At the r2SCAN level, Ti<sub>2</sub>TaRh<sub>3</sub> (P4/mmm) shows a volume per atom of 15.0 Å^3/atom.
According to LDA, Hf<sub>3</sub>MoRu<sub>2</sub> (P4/mmm) has a volume per atom of 16.5 Å^3/atom.
At the PET-OMat-S (machine-learned potential) level, CdS (I4/m) shows a volume per atom of 31.2 Å^3/atom. As measured, CdS (F-43m) has a volume of 24.81 Å³/atom (diffraction).
According to HSE06+D3(BJ), P (P2/m) (-0.5% [010] uniaxial strain) has a volume per atom of 18.1 Å^3/atom. When unstrained P (Cmce) is measured, the volume is 19.03 Å³/atom (293 K, diffraction).
At the r2SCAN level, In<sub>4</sub>Ga<sub>2</sub>P<sub>3</sub>As<sub>3</sub> (Pmm2) shows a volume per atom of 25.1 Å^3/atom.
According to rVV10, ordered In<sub>0.25</sub>Al<sub>0.75</sub>P<sub>0.5</sub>Sb<sub>0.25</sub>As<sub>0.25</sub> (Amm2) (at a pressure of 6 GPa) has a volume per atom of 23.2 Å^3/atom.
At the r2SCAN+rVV10 level, SiC (P-6m2) (-1% [0001] uniaxial strain) shows a volume per atom of 13.9 Å^3/atom. As measured, unstrained SiC (24-layer polytype, R3m) has a volume of 10.37 Å³/atom (diffraction).
At the GAM level, La<sub>6</sub>As<sub>2</sub>PSb<sub>3</sub> (C2/m) shows a volume per atom of 33.3 Å^3/atom.
At the r2SCAN level, TaSi2C3 (P3m1) (+2% uniaxial strain along [0001]) shows a volume per atom of 11.8 Å^3/atom.
According to r2SCAN+rVV10, CdSnO<sub>3</sub> (C2/m) has a volume per atom of 13.4 Å^3/atom.
According to SevenNet-l3i5 (machine-learned potential), Ba4PdPt3Te4 (C2) has a volume per atom of 30.2 Å^3/atom.
At the PBEsol level, ordered Li<sub>3</sub>As<sub>0.5</sub>P<sub>0.5</sub> (P-3m1) (2/2 SL) shows a volume per atom of 15.0 Å^3/atom.
According to PBEsol, EuAgSeF (P4/nmm) (+3% uniaxial strain along [110]) has a volume per atom of 19.0 Å^3/atom. When unstrained EuAgSeF (P4/nmm) is measured, the volume is 19.89 Å³/atom (293 K, diffraction).
At the Hartree-Fock+SOC level, ordered Cd<sub>0.4</sub>Hg<sub>0.6</sub>S<sub>0.2</sub>Se<sub>0.8</sub> (R3m) shows a volume per atom of 30.4 Å^3/atom.
According to r2SCAN, ordered InP<sub>0.2</sub>Sb<sub>0.8</sub> (R3m) has a volume per atom of 33.3 Å^3/atom.
According to r2SCAN, LaLu<sub>3</sub>Se<sub>4</sub>F<sub>4</sub> (Imm2) has a volume per atom of 22.1 Å^3/atom.